Calculated properties

Pb$_5$CdS$_3$Se$_3$ (Pmm2), neutral Pb-site vacancy (VPb) (site 4 of 5), 24 atoms per supercell
functional: LDA
computed widest gap near the Fermi level: 0.552 eV
computed gap between filled and empty levels: 0.000 eV

InAl$_3$As$_3$Sb (C2)
functional: HSE06
computed widest gap near the Fermi level: 1.313 eV
computed gap between filled and empty levels: 1.313 eV

cubic BaSnO$_3$ (Pm$\bar{3}$m), Ta-for-Ba substitution (TaBa), substitution level 1/7
functional: HSE06
computed widest gap near the Fermi level: 1.768 eV
computed gap between filled and empty levels: 0.000 eV
lab value: undoped BaSnO3 (Pm-3m): band gap = 3.0 eV

Cd$_6$S$_2$Se$_3$Te (P31m), neutral Te antisite on the Se site (TeSe), 36 atoms per supercell
functional: HSE06
computed widest gap near the Fermi level: 1.796 eV
computed gap between filled and empty levels: 1.796 eV

monoclinic Ag$_2$CO$_3$, Sb-for-Ag substitution (SbAg), substitution level 1/12
functional: DD-RSH-CAM
computed widest gap near the Fermi level: 2.393 eV
computed gap between filled and empty levels: 2.393 eV
lab value: Ag2CO3 (P21/m): optical gap = 2.36 eV (from a Tauc plot for an indirect gap, at an unstated temperature, by diffuse reflectance, on a powder)

P$_2$WO$_8$ (C2/m), As-for-P substitution (AsP) (site 1 of 2), doped with 25% arsenic
functional: rVV10
computed widest gap near the Fermi level: 2.108 eV
computed gap between filled and empty levels: 2.108 eV

KLaTi$_2$O$_6$ (Amm2), Se-for-O substitution (SeO) (site 3 of 3), substitution level 1/24
functional: evGW@r2SCAN
computed widest gap near the Fermi level: 4.162 eV
computed gap between filled and empty levels: 4.162 eV

CuAlSeTe (I2$_1$2$_1$2$_1$), neutral Se-site vacancy (VSe), 32 atoms per supercell
functional: revM06
computed widest gap near the Fermi level: 3.498 eV
computed gap between filled and empty levels: 3.498 eV

stannite Cu$_2$ZnSiTe$_4$ (I$\bar{4}$2m), Ru-for-Zn substitution (RuZn), substitution level 1/5
functional: r2SCAN0
remark: doubtful
computed widest gap near the Fermi level: 0.902 eV
computed gap between filled and empty levels: 0.902 eV
lab value: undoped Cu2ZnSiTe4 (tetragonal, I-42m): band gap = 1.47 eV

cubic InN, P-for-N substitution (PN), substitution level 1/16
functional: N12-SX
computed widest gap near the Fermi level: 0.551 eV
computed gap between filled and empty levels: 0.551 eV
lab value: undoped InN (zincblende, F-43m): band gap = 0.61 eV (direct)

Ba$_5$Sb$_4$ (P2$_1$/c)
functional: DSH
computed widest gap near the Fermi level: 0.953 eV
computed gap between filled and empty levels: 0.953 eV

beta-Y$_2$Si$_2$O$_7$, Li-for-Si substitution (LiSi), substitution level 1/6
functional: r2SCAN+D3(BJ)
computed widest gap near the Fermi level: 4.041 eV
computed gap between filled and empty levels: 0.352 eV

ZnO, Ca-for-Zn substitution (CaZn), substitution level 1/18
functional: HSE06
computed widest gap near the Fermi level: 2.644 eV
computed gap between filled and empty levels: 2.644 eV
lab value: undoped ZnO (P63mc): band gap = 3.2 eV (bulk)

In$_2$GaAlAs$_4$ (P$\bar{4}$m2), Te-for-As substitution (TeAs) (next to 2 Ga and 2 In), substitution level 1/16
functional: r2SCAN+D4
computed widest gap near the Fermi level: 0.687 eV
computed gap between filled and empty levels: 0.000 eV

SiSe2 (P21/c)
functional: r2SCAN+rVV10
computed widest gap near the Fermi level: 2.656 eV
computed gap between filled and empty levels: 2.656 eV
lab value: SiSe2 (phase not stated): band gap = 2.4 eV

ZnTe (P6$_4$22)
functional: HSE06
computed widest gap near the Fermi level: 1.362 eV
computed gap between filled and empty levels: 1.362 eV
lab value: ZnTe (F-43m): band gap = 2.28 eV (298 K)

BeO (P4$_2$/mnm)
functional: HSE06
computed widest gap near the Fermi level: 9.187 eV
computed gap between filled and empty levels: 9.187 eV
lab value: BeO (wurtzite, P63mc): band gap = 10.5 eV (approximate value)

InGa6P7 (R3m), neutral In-on-P antisite (site 4 of 7), 42-atom cell
functional: HISS
remark: doubtful: the moment doesn't fit the electron count, so bands are partly filled on this k-mesh
computed widest gap near the Fermi level: 0.815 eV
computed gap between filled and empty levels: 0.000 eV
net spin moment of the cell: 1 μB
largest spin moment on one atom: 0.118 μB

CaB$_{12}$Sn (Fm$\bar{3}$m), C-for-B substitution (CB), substitution level 1/48
functional: HSE06
computed widest gap near the Fermi level: 0.520 eV
computed gap between filled and empty levels: 0.000 eV

HgZn$_7$S$_8$ (P3m1), neutral Hg antisite on the Zn site (HgZn) (site 4 of 7), 48 atoms per supercell
functional: HSE06
computed widest gap near the Fermi level: 2.058 eV
computed gap between filled and empty levels: 2.058 eV

layered perovskite Sr$_2$TiO$_4$, Bi-for-Sr substitution (BiSr), substitution level 1/10
functional: PBEsol+U
computed widest gap near the Fermi level: 2.505 eV
computed gap between filled and empty levels: 0.000 eV
lab value: Sr2TiO4 (I4/mmm): optical gap = 3.46 eV (from a Tauc plot for an indirect gap, at an unstated temperature, by diffuse reflectance, on a powder)

Al6Ge5 (R-3c), Sn substituting for Ge (6-fold site), 1 in 20
functional: PBEsol
computed widest gap near the Fermi level: 0.271 eV
computed gap between filled and empty levels: 0.271 eV

LuScTa$_2$O$_8$ (P2), neutral O-site vacancy (VO) (next to 1 Lu, 1 Sc and 1 Ta), 24 atoms per supercell
functional: r²SCAN
computed widest gap near the Fermi level: 2.943 eV
computed gap between filled and empty levels: 1.235 eV

NaHg$_{11}$S$_{12}$ (C2)
functional: MS-PBEl
computed widest gap near the Fermi level: 1.422 eV
computed gap between filled and empty levels: 0.000 eV

MnRh$_2$S$_4$ (I4$_1$/amd)
functional: HSE06
computed widest gap near the Fermi level: 1.933 eV
computed gap between filled and empty levels: 1.933 eV
largest spin moment on one atom: 4.420 μB

In4P3As (P-4m2)
functional: BEEF-vdW
computed widest gap near the Fermi level: 0.372 eV
computed gap between filled and empty levels: 0.372 eV

Ga2SSe2 (Imm2), As substituting for Se, 1 in 18
functional: PBEsol
computed widest gap near the Fermi level: 1.327 eV
computed gap between filled and empty levels: 0.000 eV

Ga$_4$AlP$_2$As$_3$ (P1)
functional: mBEEF
computed widest gap near the Fermi level: 1.688 eV
computed gap between filled and empty levels: 1.688 eV

La$_3$Mn$_2$Sb$_3$O$_{14}$ (R$\bar{3}$m), Cu-for-Mn substitution (CuMn) (8-fold site), substitution level 1/4
functional: HSE06
computed widest gap near the Fermi level: 1.414 eV
computed gap between filled and empty levels: 0.369 eV
net spin moment of the cell: 16 μB
largest spin moment on one atom: 4.587 μB

KCr$_5$S$_8$ (C2/m), neutral S-site vacancy (VS) (site 2 of 4), 28 atoms per supercell
functional: HSE06
remark: not the ground state; doubtful
computed widest gap near the Fermi level: 0.515 eV

YSeF (P4/nmm), Cl-for-F substitution (ClF), substitution level 1/16
functional: DD-RSH-CAM
computed widest gap near the Fermi level: 2.240 eV
computed gap between filled and empty levels: 2.240 eV

Hf$_2$WIrO$_8$ (Cmmm)
functional: TPSSh
computed widest gap near the Fermi level: 0.752 eV
computed gap between filled and empty levels: 0.752 eV
largest spin moment on one atom: 0.791 μB